Computed values

ordered Mg0.5Zn0.5O (R-3m, No. 166), under biaxial strain of +1% in the (0001) plane; PBE (remark: without LO-TO splitting); ω_max(Γ) 513 cm-1
YScSi2O7 (C2, No. 5), shear strain of +1.8% between the [010] and [100] directions; GW (G0W0@PBE); computed smallest direct gap 7.617 eV
cubic Laves phase CaRh2, pressure: 5 GPa; PBE (remark: without LO-TO splitting); ω_max(Γ) 275 cm-1
TaWS4 (Cm, No. 8), +1.2% [100] uniaxial strain; PBE (remark: doubtful: the average over energy may be far from the value at the Fermi level itself, and can even change the other way); density of states within about 0.4 eV of the Fermi energy 0.317 states/eV per atom
In7PAs6 (R3); PBEsol; E_form -0.2 eV/atom
Ni2Ge (P6_3/mmc, No. 194); PBEsol; theoretical density 9.203 g/cm^3; average nearest-neighbor distance ⟨d_NN⟩ 2.365 angstrom; lattice constant a 3.975 angstrom; lattice parameter c 5.011 angstrom; average distance from the Ni site to the atoms in its nearest-neighbour shell 2.545 angstrom; vs lab value: a = 3.96 Å (NiAs type)
NaFeO2 (C2/m), +0.5% biaxial strain in the (100) plane; WC+U; net magnetic moment μ 0.0 Bohr magnetons per atom; vs lab value: unstrained NaFeO2 (R-3m): saturation moment per atom = 1.25 μB (in a saturating field, pulsed-field magnetization to 25 T)
KO3Br (R3m, No. 160), +0.8% [1-100] uniaxial strain; PBEsol; computed smallest direct gap 3.735 eV
rock-salt InTe, under biaxial strain of -0.5% in the (001) plane; PBE; volume 31 Å3/atom; vs lab value: unstrained InTe (Fm-3m): volume = 29.22 Å³/atom (diffraction)
HfTaNb2C4 (Cmmm, No. 65), pressure: 4.5 GPa; MACE-MPA-0 (machine-learned potential); volume 11 Å3/atom
ordered Cd0.8Hg0.2S (I-4, No. 82); Stillinger-Weber (force field); K_0 62 GPa
NbW2CN2 (P3m1); SevenNet-0 (machine-learned potential); E_form -0.3 eV/atom